Calculated properties

Mo2WTaC4 [No. 187] (-1.5% uniaxial strain along [1-100]) was studied in PBEsol, where its volume equals 12 Å³/atom.
SnZnTi4N2 [No. 187] (+1% biaxial strain in the (0001) plane) was studied in LDA, where its volume equals 13 Å³/atom.
W2O3Se3 [Cmm2] (at 1 GPa) was studied in PET-OMat-S+D3(BJ) (machine-learned potential) (remark: doubtful: it relaxed to a cell whose proportions differ from the given one's by over 8%), where its volume equals 25 Å³/atom.
delafossite AgLuO2 was studied in PBEsol, where its volume equals 15 Å³/atom.
Within PBE, Ti2WHfSi4 [No. 6] (+1% biaxial strain in the (010) plane) is found to have a volume of 15 Å³/atom.
Within PBE, Nb [Im-3m] is found to have a volume of 18 Å³/atom. In experiments on it, the volume is 17.98 Å³/atom (diffraction).
Within Stillinger-Weber (force field), Cd5S3Se2 [No. 160] is found to have a volume of 26 Å³/atom.
Ni3Fe2 [No. 166] was studied in MACE-MPA-0 (machine-learned potential), where its volume equals 11 Å³/atom.
Within CHGNet 0.3.0+D3(BJ) (machine-learned potential), Al4TeSe2S [No. 156] (+0.75% biaxial strain in the (0001) plane) is found to have a volume of 24 Å³/atom.
PtZrS4 [No. 10] was studied in PBE+D3(BJ), where its volume equals 20 Å³/atom.
Au [Im-3m] was studied in r²SCAN+rVV10, where its volume equals 17 Å³/atom. When Au (Fm-3m) is measured, the volume is 16.88 Å³/atom (293 K, diffraction).
Within MACE-MPA-0 (machine-learned potential), Co3TaLi4O8 [No. 166] is found to have a volume of 10 Å³/atom.
Within PET-OMat-S (machine-learned potential), SnBaO3 [No. 194] is found to have a volume of 15 Å³/atom. In experiments on SnBaO3 (Pm-3m), the volume is 13.87 Å³/atom (diffraction).
brunogeierite (GeFe2O4) was studied in PBE, where its volume equals 11 Å³/atom. Measurements on GeFe2O4 (Fd-3m) find a volume of 10.63 Å³/atom (diffraction).
Pb3F5Br [Cmc21] (at 4.5 GPa) was studied in r2SCAN, where its volume equals 18 Å³/atom.
Zn4S3Se [No. 156] (+2% uniaxial strain along [0001]) was studied in LDA, where its volume equals 19 Å³/atom.
CoSb2O4 [No. 135] was studied in PET-OMat-S (machine-learned potential), where its volume equals 16 Å³/atom.
Within r2SCAN, NbTaP2 [No. 44] (+1% uniaxial strain along [010]) is found to have a volume of 16 Å³/atom.
Within LDA, Au2Na2SeTe [No. 99] is found to have a volume of 22 Å³/atom.
Within MACE-MPA-0 (machine-learned potential), Li2NbSbO6 [R3] is found to have a volume of 12 Å³/atom.
Heusler SnRh2Mn was studied in r²SCAN+rVV10, where its volume equals 15 Å³/atom. Measurements on it find a volume of 15.20 Å³/atom (diffraction).
Pt4SSe4Te3 [No. 8] (+1.2% biaxial strain in the (001) plane) was studied in r²SCAN+D3(BJ), where its volume equals 23 Å³/atom.
Within WC, sphalerite ZnSe is found to have a volume of 22 Å³/atom. Measurements on ZnSe (F-43m) find a volume of 22.76 Å³/atom (diffraction).
SnSSe [No. 156] (P3m1 order with 40% unlike pairs) was studied in PBE+D3(BJ), where its volume equals 24 Å³/atom.